We ran HSE06@PBE on CuPt-ordered Ga₂PAs and found that its computed Eg is 1.48 eV. Measurements on Ga2PAs (alloy, F-43m) find a band gap of 2.0 eV (300 K).

When Al_Si (next to 4 C) in Si₂CGe in P4̄m2, no. 115 (25% Al doping) is calculated with GFN1-xTB (tight binding), the DOS near EF (about ±0.4 eV) is 0.222 states/eV per atom.

We ran r2SCAN on cubic rubidium tetrahydroborate in F4̄3m, no. 216 and found that its computed Eg is 6.51 eV.

When Hf substituting for In in InRu in Pm-3m (1 in 16) is calculated with PBEsol, the cell parameter a is 3.183 Å, the mean dopant-site bond length (CN = 8) is 2.764 Å and the per-atom volume change ΔV/V0 is 0.022 %.

We ran PBE on In_Sn in Sn₂SeTe in R3̄m, no. 166 (1 in every 14 substituted) and found that its energy of substitution is 0.17 eV.

We ran PBE+D3(BJ) on P_Se (site 1 of 2) in MoSSe in P6̄m2, no. 187 (1 in every 12 substituted) and found that its energy of substitution is 1.16 eV.

When MoSiC₂ in P3m1, no. 156 is calculated with PET-OMAD-S (machine-learned potential), the B0 is 217 GPa.

We ran LDA on Hf₂ZrSnO₈ in I4̄2m, no. 121 (remark: doubtful: it includes the strain energy of another functional's geometry) and found that its enthalpy of mixing ΔH_mix from the P4̄m2 end members HfZrO₄ and HfSnO₄ is -10.13 meV/atom.